{"compound": "ordered Cd0.5Zn0.5S0.5Se0.5", "space_group": "P3m1, No. 156", "system": "on the lattice of HgZnSSe", "method": "PET-OMAD-S (machine-learned potential)", "frequency of the lowest Γ-point optical mode (negative values denote imaginary frequencies) [cm^-1]": 28.63}
{"compound": "titanium vanadium oxide TiVO4", "space_group": "P-421m, No. 113", "system": "-1% uniaxial strain along [001]", "method": "DFT (r2SCAN)", "DOS within ~0.4 eV of EF [states/eV per atom]": 0.348, "spin polarization near EF [%]": 99.35, "maximum atom-resolved spin moment [μ_B]": 0.796}
{"compound": "ordered Sn0.5Ge0.5O2", "space_group": "Cmmm, No. 65", "method": "DFT (LDA)", "volume per atom [A^3/atom]": 10.5}
{"compound": "cubic SnCsBr3", "space_group": "Pm-3m, No. 221", "system": "-1.2% biaxial strain in the (111) plane", "method": "DFT-PBEsol", "unit-cell parameter a [angstrom]": 5.738, "crystal density [g/cc]": 4.321, "mean nearest-neighbour distance [angstrom]": 3.099, "shortest center-to-vertex distance in the Br coordination polyhedron [angstrom]": 2.869, "longest center-to-vertex distance in the Br coordination polyhedron [angstrom]": 2.869, "lattice strain perpendicular to the (111) planes [%]": 1.597, "experimental value": "unstrained SnCsBr3 (cubic perovskite, Pm-3m): a = 5.803 Å (300 K, powder XRD)"}
{"compound": "Sn2Si3CGe4", "space_group": "R3m, No. 160", "method": "PET-MAD-S 1.6 (machine-learned potential)", "c44 [GPa]": 29.86, "Poisson's ratio (Hill)": 0.316, "calculated Vickers hardness (empirical relation) [GPa]": 4.595, "polycrystalline longitudinal sound velocity [km s⁻¹]": 4.875, "transverse sound velocity vt of the polycrystalline aggregate [km s⁻¹]": 2.531, "θD^el [K]": 301.8}
{"compound": "β-Ta2N", "method": "DFT-PBEsol", "volume per atom [A^3/atom]": 13.1}
{"compound": "sodium copper oxide Na3CuO2", "space_group": "Ibam, No. 72", "system": "-2.4% biaxial strain in the (001) plane", "method": "DFT-PBEsol", "volume per atom [A^3/atom]": 13.2}
{"compound": "nickel bismuth antimonide Ni4Bi3Sb", "space_group": "P-6m2, No. 187", "method": "DFT-PBEsol", "volume per atom [A^3/atom]": 18.4}